* LiAlI4 [I-4]: DD-RSH-CAM calculated smallest direct gap 6.164 eV
* wurtzite GaN [P63mc], -2.4% uniaxial strain along [1-100]: r2SCAN meta-GGA calculated smallest direct gap 2.241 eV [experiment: unstrained GaN (wurtzite, P63mc): band gap 3.51 eV (2 K)]
* thortveitite-type In2Si2O7, uniaxial [010] strain of -2.4%, laterally clamped: HSE06 hybrid DFT calculated smallest direct gap 5.036 eV
* FrCdCl3 [P63/mmc]: r2SCAN meta-GGA calculated smallest direct gap 4.350 eV
* ordered Mg0.8Zn0.2O [I4/mmm], under 6 GPa: GGA-PBEsol calculated smallest direct gap 3.889 eV
* Cd2SiO4 [I-42d]: revTPSS calculated smallest direct gap 1.667 eV
* Mg2Pb3S5 [R-3m]: HSE06 hybrid DFT calculated smallest direct gap 1.394 eV
* chalcopyrite CdGeP2 [I-42d], -2% biaxial strain in the (110) plane: DFT-LDA calculated smallest direct gap 0.747 eV [experiment: unstrained CdGeP2 (I-42d): band gap 1.8 eV]
* SnZnS2 [C2]: B1WC calculated smallest direct gap 2.106 eV
* CuAt [F-43m]: HISS calculated smallest direct gap 1.791 eV
* RbCa2BO3Br2 [R32]: PBEsol0 calculated smallest direct gap 6.079 eV
* RbAgTe [P-6m2], keeping the CsAgTe lattice: ωB97X calculated smallest direct gap 5.055 eV
* RbTlCuAuI4 [C2], uniaxial [100] strain of +1%, laterally clamped: rev-vdW-DF2 calculated smallest direct gap 2.105 eV
* Al5N3O3 [Pmm2]: HSE06 hybrid DFT calculated smallest direct gap 5.189 eV, shear modulus (Hill average) 70.81 GPa, Young's modulus (Hill average) 180.7 GPa, Poisson's ratio (Hill average) 0.276, longitudinal speed of sound in a polycrystal 8.724 km/s, transverse speed of sound in a polycrystal 4.852 km/s
* ordered In0.2Ga0.8As [R3m]: HSE06 hybrid DFT calculated smallest direct gap 0.818 eV [experiment: In0.2Ga0.8As (alloy, F-43m): band gap 1.13 eV (film, 300 K, direct, epitaxial single crystal on (100) GaAs, n = 1e17 to 1e18 cm-3, electroreflectance)]
* LiC2O2 [C2/m], under biaxial strain of +2% in the (010) plane, other dimensions fixed: r2SCAN meta-GGA calculated smallest direct gap 2.946 eV